1. TiAl3-type HfGa<sub>3</sub>: r2SCAN shear modulus 83 GPa, modulus of elasticity in tension 200 GPa
2. ReAu11Bi6Sb12Te6 (P-3), (10-11) surface: r2SCAN specific surface energy 0.37 J/m²
3. europium(III) borate (R-3c): r2SCAN formation enthalpy -2.96 eV/atom
4. Sc<sub>2</sub>TaGaC<sub>2</sub> (P6<sub>3</sub>/mmc): r2SCAN density 6.91 g/cm3, atomization energy per atom 6.42 eV/atom, DOS(E<sub>F</sub>) 0.423 per eV per atom
5. CsPaO<sub>3</sub> (C2/m): r2SCAN B<sub>0</sub> 53 GPa
6. MnIn<sub>2</sub>O<sub>4</sub> (Imma): r2SCAN+U net spin moment 0.00 μ_B/atom
7. Ti<sub>6</sub>NiSb<sub>6</sub> (P-62m): r2SCAN formation enthalpy -0.54 eV/atom
8. Lu<sub>6</sub>Pt<sub>14</sub>Cu<sub>7</sub>Be (P-1): r2SCAN net spin moment 0.00 μ_B/atom
9. Cu<sub>2</sub>AgZn<sub>3</sub> (Immm): r2SCAN formation enthalpy -0.05 eV/atom
10. GdIn<sub>3</sub>Ga<sub>8</sub>ClF<sub>35</sub> (P1): r2SCAN (remark: the magnetic order is undecided) largest atom-resolved magnetic moment 6.82 μB, saturation magnetization 0.13 T, energetic preference for ferromagnetism over the lowest-lying alternative ordering 0.0 meV per magnetic atom
11. Li<sub>12</sub>Cu<sub>10</sub>Te<sub>11</sub> (P1): an optimally tuned hybrid (PBE-based) tuned amount of Fock exchange in the short range 35.3 %, spread of the WF selected for tuning 3.00 Å²
12. Ag<sub>4</sub>Cd<sub>2</sub>Al<sub>3</sub> (R3m): PBEsol B<sub>0</sub> 97 GPa
13. Sc<sub>6</sub>N (P-31m): r2SCAN volume 21.2 Å^3/atom
14. CuMg<sub>11</sub>Ni<sub>12</sub>O<sub>24</sub> (Cm): r2SCAN+U B<sub>0</sub> 189 GPa
15. GaSiSe (R-3m): HSE06 calculated lowest direct bandgap 1.53 eV, calculated band gap including spin-orbit coupling 1.51 eV
16. Co<sub>3</sub>Al<sub>2</sub>O<sub>6</sub> (C2/m), ion: Cu, by: interstitial, directions: 1: a learned potential (on structures that it relaxed and DFT didn't) lowest barrier to long-range interstitial Cu migration from a machine-learned interatomic potential 3.27 eV
17. ZnTe<sub>2</sub>O<sub>6</sub> (Pbcn): HSE06 formation enthalpy -1.04 eV/atom
18. SrRh (Cmcm): r2SCAN density 5.73 g/cm3, energy above the convex hull of competing phases 3 meV atom⁻¹, atomization energy per atom 3.86 eV/atom, DOS(E<sub>F</sub>) 0.57 per eV per atom
19. NiAs-type magnesium telluride: G0W0 with spin-orbit coupling calculated band-gap energy 1.83 eV; vs experiment: MgTe (phase not stated): band gap = 3.49 eV
20. scandium digermanide (Cmcm), (111)-oriented surface: r2SCAN specific surface energy 0.95 J/m²
21. C14 ZrOs<sub>2</sub>: r2SCAN net spin moment 0.00 μ_B/atom
22. CaZn(CO3)2 (R-3): r2SCAN density 3.50 g/cm3, energy above the convex hull of competing phases 1 meV atom⁻¹, atomization energy per atom 5.59 eV/atom; vs experiment: density = 3.45 g/cm³ (minrecordite)
23. Cs<sub>24</sub>Sn<sub>7</sub>As<sub>2</sub>Te<sub>23</sub> (P1): HSEsol calculated band gap including spin-orbit coupling 1.02 eV, density 4.62 g/cm3, energy above the convex hull of competing phases 33 meV atom⁻¹
24. Na<sub>2</sub>AgZn<sub>2</sub>TaO<sub>6</sub> (C2/m): r2SCAN shear modulus 44 GPa, modulus of elasticity in tension 118 GPa
25. CaLaAl3S7 (P21): an estimate of Ce³⁺'s light (PBEsol ΔSCF and a learned potential's force constants, scaled to measurement) estimated photon energy of 5d → 4f emission from trivalent cerium 2.93 eV
26. PbGe<sub>7</sub>O<sub>16</sub> (P1): r2SCAN net spin moment 0.00 μ_B/atom
27. V<sub>5</sub>Ni<sub>2</sub>Si (Pmm2): r2SCAN density 6.80 g/cm3, energy above the convex hull of competing phases 49 meV atom⁻¹, atomization energy per atom 4.97 eV/atom, DOS(E<sub>F</sub>) 0.83 per eV per atom
28. Pb<sub>15</sub>Zr<sub>16</sub>O<sub>45</sub>(TeO<sub>3</sub>) (P1): a calculation of effective masses (r2SCAN on HSE06's structure, without spin-orbit coupling) mean hole effective mass m<sub>h</sub>* 3.72 m0, hole effective mass in the lightest direction 1.77 m0, m<sub>h</sub>* along the heaviest direction 8.85 m0, density of states effective mass of holes m<sub>dh</sub> 3.74 m0, VB1–VB2 splitting at the VBM 1.93 eV, minimum splitting between the top two valence bands near the VBM 1.68 eV
29. Bi2ZnCl4 (R-3c): r2SCAN+rVV10 formation enthalpy -1.01 eV/atom
30. K<sub>2</sub>PbSnBr<sub>2</sub>Cl<sub>4</sub> (P2<sub>1</sub>/c), (112)-oriented surface: r2SCAN+rVV10 (remark: perhaps lowered by a distortion) specific surface energy 0.21 J/m²
31. Hf<sub>9</sub>PdZn<sub>3</sub>Pb (P6<sub>3</sub>/mmc): r2SCAN+rVV10 B<sub>0</sub> 115 GPa
32. SnAs<sub>2</sub> (Pnnm): r2SCAN net spin moment 0.00 μ_B/atom